Computed values

We ran HSE12s on orthorhombic V11Mo (Immm, no. 71) (remark: doubtful: it relaxed to a cell whose proportions differ from the given one's by over 8%) and found that its V/N is 13.2 Å³/atom.

When rhombohedral Bi2TeI (R-3m, no. 166) (-1.6% biaxial strain in the (0001) plane) is calculated with r²SCAN+D3(BJ), the (0001) out-of-plane strain is 2.000 %.

When trigonal CaBiPO6 (P312, no. 149) is calculated with r²SCAN, the density is 5.593 g/cc, the avg. NN distance rNN is 1.845 Å, the unit cell dimension a is 5.087 Å, the lattice parameter c is 4.981 Å and the mean Ca-site bond distance (CN = 6) is 2.401 Å.

We ran r²SCAN on Np (P4/nmm) and found that its longitudinal wave speed cL in a polycrystal is 3.889 km/s, its shear sound speed (polycrystalline) is 2.119 km/s and its Debye characteristic temperature from elastic data is 267.7 K. Experiment gives Np (Pnma) a longitudinal speed of sound of 3.34 km/s (polycrystal, 298 K, Ultrasonic pulse overlap), a transverse speed of sound of 2 km/s (polycrystal, 298 K, Ultrasonic pulse overlap) and a Debye temperature of 163 K (298 K, calorimetric).

We ran PET-OMAD-S (machine-learned potential) on rhombohedral In4Al3As6Sb (R3m, no. 160) and found that its lowest zone-center optical phonon frequency (negative if imaginary) is 25.67 cm^-1.

We ran SevenNet-0 (machine-learned potential) on monoclinic Na2LaYSe4 (P2/m, no. 10) and found that its bulk modulus B is 34 GPa.

We ran PBEsol on padmaite (PdBiSe) and found that its mean density of states in a window of roughly ±0.4 eV centred on EF is 0.412 states/eV per atom.

When triclinic CuScBrI3 (P1, no. 1) is calculated with r²SCAN+rVV10, the hole conductivity effective mass (directional harmonic mean) is 1.744 mₑ.

We ran HSE06 on orthorhombic HgZnSe2 (Ima2, no. 46) and found that its density is 6.715 g/cc, its avg. NN distance rNN is 2.523 Å, its unit cell dimension a is 8.402 Å, its lattice constant b is 8.417 Å and its lattice parameter c is 11.86 Å.

We ran LDA on cubic Ga4AsBi3 (P-43m, no. 215) and found that its computed bandgap is 0.00 eV.

When VC (Cmcm) is calculated with PBEsol, the mean density of states in a window of roughly ±0.2 eV centred on EF is 0.514 states/eV per atom and the mean Fermi velocity ⟨vF⟩ is 4.619 10⁵ m/s.

We ran r²SCAN on monoclinic Sr2CuN2O8 (C2/m, no. 12) and found that its ΔEf is -1.26 eV/atom.